crystal, symmetry, method, calculated direct band gap [eV], experimental value
ε-indium monoselenide, -, r2SCAN meta-GGA, 0.701, "band gap 1.31 eV (4 K, near-band-edge photoluminescence peak)"
Ga4In2SeS5, Cm, r2SCAN+D3(BJ), 1.504, -